Simulation summary

HfN (P6<sub>3</sub>/mmc), started as P63/mmc
functional: PET-MAD-S 1.6 (machine-learned potential)
atomic volume: 11.5 Å3/atom
experiment: HfN (Fm-3m): volume 11.53 Å³/atom (diffraction)

cubic Laves phase LuAl<sub>2</sub> (Fd-3m)
functional: PET-OMat-S (machine-learned potential)
atomic volume: 19.4 Å3/atom

MgCdS<sub>2</sub> (P3m1), +4.5% uniaxial strain along [11-20]
functional: BLYP
atomic volume: 26.3 Å3/atom

CaTe<sub>3</sub> (P4/mmm)
functional: SevenNet-0 (machine-learned potential)
atomic volume: 32.7 Å3/atom

Y<sub>2</sub>AlN<sub>3</sub> (P-3m1), at 8 GPa
functional: PBE
atomic volume: 12.1 Å3/atom

1T-HfS<sub>2</sub> (P-3m1), +1% uniaxial strain along [1-100]
functional: MACE-MPA-0+D3(BJ) (machine-learned potential)
atomic volume: 21.7 Å3/atom

VC (P63/mmc), started as wurtzite
functional: LDA
atomic volume: 10.1 Å3/atom
experiment: VC (Fm-3m): volume 9.14 Å³/atom (diffraction)

PdRuFe<sub>4</sub> (Cmme)
functional: PBE
atomic volume: 13.0 Å3/atom

Cs2BaZrS4 (P-3m1)
functional: CHGNet 0.3.0 (machine-learned potential)
atomic volume: 31.3 Å3/atom

Ca<sub>2</sub>SnPI<sub>3</sub> (P4/mmm)
functional: MS2
atomic volume: 33.8 Å3/atom

Ni<sub>2</sub>Cu<sub>3</sub>Al (Pm)
functional: PBE
atomic volume: 12.0 Å3/atom

CuMgO₂ (P6̄m2), (0001) in-plane biaxial strain of +1%
functional: PBEsol
atomic volume: 10.9 Å3/atom

Cu<sub>2</sub>BiSbO<sub>4</sub> (P2<sub>1</sub>/m)
functional: PBE+D4
atomic volume: 14.5 Å3/atom

In3Ga2As5 (I-4m2), -1% biaxial strain in the (100) plane
functional: GFN1-xTB (tight binding)
atomic volume: 25.4 Å3/atom

PtPdSi2 (Pmn21), -1% uniaxial strain along [100]
functional: PBEsol
atomic volume: 14.7 Å3/atom

LaYAl<sub>2</sub>O<sub>6</sub> (R32), -2% uniaxial strain along [0001]
functional: PBE
atomic volume: 10.7 Å3/atom